## orthorhombic C1 O8 Si3 (Cmmm)
r2SCAN results
harmonic mean of the directional hole effective masses: 1.374 m_e

## orthorhombic As1 Ga2 In1 P2 (Imm2), under uniaxial strain of -1.2% in the [100] direction
GFN1-xTB (tight binding) results
strain energy E_s: 0.963 meV atom⁻¹
tension-positive uniaxial stress: -1.096 GPa

## tetragonal Fe2 Si3 (P-4c2), +1.5% strain along the [100] axis, no transverse cell relaxation
PBEsol results
tension-positive uniaxial stress: 4.404 GPa

## tetragonal O6 Pb2 Ti1 Zr1 (P4/mmm)
HSE06 results
computed E_gap: 3.35 eV

## tetragonal Ba1 Ca1 Fe2 O6 (P4/mmm)
LAK results
magnetic moment per atom: 0.80 μB/atom

## trigonal Al2 Co2 Ni1 (P3m1)
MACE-MPA-0 (machine-learned potential) results
K_0: 134 GPa

## tetragonal ordered Zr0.5Ti0.5Se2 (I-4m2)
PET-OMat-S (machine-learned potential) results
average volume per atom: 25.5 Å³ per atom
experimental value: Zr0.5Ti0.5Se2 (P2/m): volume = 23.13 Å³/atom (diffraction)

## hexagonal Nb1 Te4 W1 (P-6m2), under uniaxial strain of +3% in the [1-100] direction
rev-vdW-DF2 results
⟨ε_⊥⟩: -0.722 %

## monoclinic C5 Ge6 Si1 (Cm), under 12 GPa pressure
PBEsol results
DOS within ~0.4 eV of E_F: 0.186 states/eV per atom

## W2S3Se (P-3m1), -1.2% biaxial strain in the (0001) plane
LDA (VWN) results
computed direct band gap: 1.841 eV

## tetragonal Co2 Ge1 Pd2 Si5 (P4mm), fixed Co2AgPd2Si5 cell
PBEsol results
mean NN distance: 2.509 Å
mean distance between the germanium site and the 12 closest atoms: 2.851 Å

## monoclinic Cd2 S3 Se3 Sn4 (P2/m)
MACE-MPA-0 (machine-learned potential) results
G_VRH: 18.25 GPa
Young's modulus (Voigt–Reuss–Hill average): 49.24 GPa
Poisson's ratio (Hill): 0.349
longitudinal wave speed c_L in a polycrystal: 3.721 km s⁻¹
S-wave velocity of the polycrystalline material: 1.791 km s⁻¹
θ_D^el: 204.7 K